Computed values

| formula | symmetry | system | lab value | method | remark | result |
|---|---|---|---|---|---|---|
| Zn3S2Se | R3m | - | - | hybrid DFT (HSE06) | - | computed smallest direct gap 2.757 eV; hole mass (harmonic mean over directions) 0.401 m_e |
| CsFeI3 | P6_3/mmc | no spin | - | DFT (r2SCAN) | - | computed band gap 1.2 eV |
| Tl2NiCl5 | I4mm | - | - | mBJ | - | mean electron mass 2.48 electron masses |
| MnB2 | P6/mmm | +1.2% uniaxial strain along [0001] | unstrained MnB2 (AlB2 type, P6/mmm): saturation moment per atom = 0.0833 μB (bulk magnetic measurements) | DFT (LDA) | - | net moment 0.0 μB per atom |
| Al2SnS | I-42d | - | - | hybrid DFT (HSE06) | - | computed band gap 1.5 eV |
| ScOCl | Pmmn | - | - | SevenNet-0+D3(BJ) (machine-learned potential) | - | shear modulus (Hill average) 25.02 GPa; Young's modulus (Hill average) 63.04 GPa; Poisson's ratio (Hill average) 0.260 |
| MgCu4P2 | R-3m | - | - | BEEF-vdW | doubtful: it includes the strain energy of another functional's geometry | energy of formation -0.1 eV per atom |
| C10H4N2S2 | P-1 | -1% biaxial strain in the (010) plane | - | r2SCAN+D3(BJ) | doubtful | mean electron mass 1.97 electron masses |
| Ta3Ru3Pd2 | Pmmm | -1.5% biaxial strain in the (100) plane | - | PET-OMat-S (machine-learned potential) | - | energy relative to the unstrained cell 8.114 meV/atom; mean in-plane stress, positive in tension -5.585 GPa |
| Zr2NiS4 | Cm | -3% uniaxial strain along [010] | - | PBEsol+DMFT | - | largest lasting moment of a d shell in the paramagnet 0.021 μB; largest instantaneous moment of a d shell 1.006 μB |
| VAg3 | I4/mmm | - | - | DFT (r2SCAN) | not the ground state | net moment 0.8 μB per atom |
| V10Ru | C2/m | +2% biaxial strain in the (001) plane | - | DFT (r2SCAN) | - | volume 13 Å³ per atom |
| HfPdMn | I4mm | - | - | PBEsol+SOC | - | net moment 0.0 μB per atom |
| AgCNS | C2/c | - | AgCNS (C2/c): band gap = 3.4 eV (powder, nanostructure, diffuse reflectance) | CAM-B3LYP | - | computed band gap 6.5 eV |
| ZrMo3S8 | Imm2 | +2% biaxial strain in the (010) plane | - | GFN1-xTB (tight binding) | doubtful: it relaxed to a cell whose proportions differ from the given one's by over 8% | volume 19 Å³ per atom |
| SnPb4CGe4 | I-4m2 | - | - | DFT (r2SCAN) | - | volume 28 Å³ per atom |
| Sr2Ge3S8 | C2/m | - | - | hybrid DFT (HSE06) | doubtful | mean electron mass 0.64 electron masses |
| MnPdNi | C2/m | - | - | PBEsol+DMFT | - | computed band gap 0.0 eV |
| Zn5S3Se2 | R3m | -2.25% uniaxial strain along [0001], other dimensions held | - | Stillinger-Weber (force field) | - | energy relative to the unstrained cell 4.717 meV/atom; uniaxial stress, positive in tension -3.338 GPa |
| AgZn2GaO4 | Ama2 | - | - | DFT (r2SCAN) | - | energy relative to the I-42m order 46.38 meV/atom |
| SrAuBi | P6_3/mmc | - | - | PET-OMat-S (machine-learned potential) | - | bulk modulus 43 GPa |
| IrCoAl2 | P4/mmm | +3% biaxial strain in the (001) plane, other dimensions held | - | DFT (PBEsol) | - | net moment 0.1 μB per atom |
| YPd2 | Fd-3m | - | - | TPSS | - | density of states within about 0.2 eV of the Fermi level 0.498 states/eV per atom |
| BeCd2Se2Te | P3m1 | on the lattice of BeZn2Se2Te | - | DFT (r2SCAN) | - | hole mass (harmonic mean over directions) 0.303 m_e |
| SrSO3 | P2_1/m | - | SrSO3 (phase not stated): formation enthalpy = -1177 kJ/mol (298 K) | DFT (PBEsol) | - | energy of formation -2.3 eV per atom |
| Mo2InGaO8 | Imm2 | at 5 GPa | - | hybrid DFT (HSE06) | - | net moment 0.2 μB per atom |
| Ba2Ag2ZnO2S2 | I4/mmm | - | - | r2SCAN+D3(BJ) | - | static permittivity 19 |
| W4Ni | I4/m | - | - | EAM (force field) | - | volume 15 Å³ per atom |
| Zr2PtNi3In2 | P-4m2 | - | - | LAK | doubtful: it includes the strain energy of another functional's geometry | energy of formation -0.5 eV per atom |
| K2Li2SrP2 | R-3m | -3% biaxial strain in the (0001) plane | - | hybrid DFT (HSE06) | - | computed band gap 0.0 eV |
| La2SnBr2 | R-3m | +1% biaxial strain in the (0001) plane | - | HSE06+D3 | - | computed smallest direct gap 0.924 eV; energy relative to the unstrained cell 1.439 meV/atom; mean in-plane stress, positive in tension 0.666 GPa |
| MgCdZn2O4 | Pm | -1% biaxial strain in the (010) plane | - | WC | - | computed band gap 0.8 eV |